| crystal | space group | case | experimental value | theory | remark | result |
|---|---|---|---|---|---|---|
| CaPt3Si2 (calcium platinum silicide) | P6/mmm | - | - | DFT (PBEsol) | - | density of states within about 0.2 eV of the Fermi energy 0.475 states/eV per atom; arithmetic mean of the Voigt and Reuss shear moduli 62.83 GPa; Hill-averaged Young's modulus 167.5 GPa; elastic tensor component C12 113.3 GPa; elastic tensor component C13 130.3 GPa; elastic tensor component C44 62.40 GPa |
| Mo-Al compound Mo6Al7 | R-3m | -2% uniaxial strain parallel to [0001] | - | DFT (LDA) | - | computed band gap 0.00 eV |
| Pb2SnS2Te | P3m1 | - | - | PET-MAD-S 1.6 (machine-learned potential) | - | formation energy from the elements -0.54 eV atom⁻¹ |
| CH3Cl3Sn | Pnma | - | a = 6.411, b = 9.564, c = 10.637 Å (293 K, diffraction, on the paper's own axes) | r2SCAN+D3(BJ) | - | cell parameter a 6.330 Å; length of lattice vector b 9.586 Å; length of lattice vector c 10.28 Å; mass per unit volume 2.558 g/cm^3; mean NN distance 1.685 Å; shortest Sn–neighbor distance in the first coordination shell 2.116 Å |
| C2N2Te3 | Pnma | +1.2% biaxial strain parallel to (100) | - | rev-vdW-DF2 | - | computed E_g (direct) 1.516 eV |
| Ba2Ag3Se2P2 | I4/mmm | - | - | PET-MAD-S 1.6 (machine-learned potential) | without LO-TO splitting | highest-frequency Γ mode without LO–TO splitting 411 cm-1 |
| Mg-Pt-Ni compound MgPt2Ni | P4/mmm | (100)-layered antiferromagnetic order | - | hybrid DFT (HSE06) | - | computed band gap 0.00 eV |
| TlCaF3 | Pm-3m | - | - | DFT (r2SCAN) | doubtful: two programs disagree under PBEsol | computed band gap 4.94 eV |
| bcc Fe | Im-3m | -1.6% uniaxial strain along [111] | unstrained Fe (Im-3m): band gap 0 eV (a metal, no gap) | LDA+SOC | - | computed band gap 0.00 eV |
| wurtzite mercury selenide | - | - | - | vdW-DF3-opt1 | - | total energy with respect to the P63/mmc structure -98.46 meV/atom |
| Mo3S4Se2 | Cm | - | - | rev-vdW-DF2 | - | formation energy from the elements -0.92 eV atom⁻¹ |
| Na-Hg-Ca-Bi compound Na2Hg2CaBi2 | R-3m | +2% biaxial strain parallel to (0001) | - | DFT (r2SCAN) | doubtful | strain energy per atom 4.819 meV/atom |
| V3Re3Sb2 | R32 | - | - | SevenNet-l3i5 (machine-learned potential) | without LO-TO splitting | highest-frequency Γ mode without LO–TO splitting 232 cm-1 |
| V-Mo-Ni compound VMoNi4 | Pmmn | - | - | DFT (LDA) | - | average volume per atom 11.1 Å3/atom |
| Mg4BC | P-3m1 | P-3m1-type order, 0% pairs of dissimilar atoms | - | PBEsol+D3 | doubtful: it includes the strain energy of another functional's geometry | energy per atom referenced to the P3m1 atomic arrangement 213.3 meV/atom |
| Sc2AsSb | R-3m | - | - | PET-OMAD-S (machine-learned potential) | - | arithmetic mean of the Voigt and Reuss shear moduli 40.89 GPa; Hill-averaged Young's modulus 104.2 GPa; elastic tensor component C11 124.5 GPa; elastic tensor component C12 41.54 GPa; elastic tensor component C13 62.64 GPa; elastic tensor component C33 112.3 GPa |
| Sc-Ti-Hf-Pd compound ScTiHf2Pd12 | I4/mmm | -1% uniaxial strain parallel to [100] | - | SevenNet-0 (machine-learned potential) | - | strain energy per atom 0.649 meV/atom; tension-positive uniaxial stress -1.331 GPa |
| Pb2Si3C2Ge3 | R3m | in the unit cell of Hf2Si3C2Ge3 | - | DFT (PBEsol) | - | computed band gap 0.00 eV |
| Al4N2AsSb | Pmm2 | +2% (100) biaxial strain, out-of-plane dimension fixed | - | DFT (r2SCAN) | - | density of states within about 0.2 eV of the Fermi energy 0.186 states/eV per atom |
| zinc hydride (ZnH2) | P42/mnm | in the unit cell of MgH2 | - | DFT (r2SCAN) | doubtful | mean NN distance 1.860 Å |
| CZTS (Cu2ZnSnS4) | Fmm2 | - | - | LAK | - | computed band gap 0.63 eV |
| TiPt4SSe9 | P3m1 | - | - | rev-vdW-DF2 | - | formation energy from the elements -0.54 eV atom⁻¹ |
| Tl2Cu2ZrSe4 (thallium copper zirconium selenide) | C2/m | +1% biaxial strain parallel to (001) | - | DFT (r2SCAN) | - | average volume per atom 23.9 Å3/atom |
| YInCl6 (yttrium indium chloride) | C2/m | - | - | PBEsol0 | doubtful: it includes the strain energy of another functional's geometry | energy per atom referenced to the C2 atomic arrangement -4.867 meV/atom |
| ScAuIn5 | P4/mmm | -2% uniaxial strain along [001] | - | DFT (LDA) | - | density of states within about 0.2 eV of the Fermi energy 0.456 states/eV per atom |
| Ga2STe2 | C2/m | +2.4% shear strain between [001] and [010] | - | HSE06+D3(BJ) | - | computed band gap 1.60 eV |
| ReWZr2S8 (rhenium tungsten zirconium sulfide) | P3m1 | - | - | MS2 | - | density of states within about 0.4 eV of the Fermi energy 0.356 states/eV per atom |
| MgMnSi (magnesium manganese silicide) | P4/nmm | +2.4% uniaxial strain parallel to [001] | - | hybrid DFT (HSE06) | - | computed band gap 0.00 eV |
| sphalerite (zinc sulfide) | - | - | volume 19.09 Å³/atom (diffraction) | hybrid DFT (HSE06) | - | average volume per atom 20.0 Å3/atom |
| CoMgIn3 | Pm-3m | - | - | PBEsol+DMFT | - | largest long-lived d-shell local moment in the paramagnetic state 0.136 μ_B; highest instantaneous on-site magnetic moment of the d electrons 1.332 μ_B; quasi-particle mass in units of the bare band mass 1.198 |
| ZrB2C | R-3m | in the unit cell of UB2C | - | DFT (r2SCAN) | without LO-TO splitting | highest-frequency Γ mode without LO–TO splitting 1226 cm-1 |
| Mg2Sc3AlO8 (magnesium scandium aluminum oxide) | R-3m | - | - | rigid-ion Morse (force field) | - | B_0 169 GPa |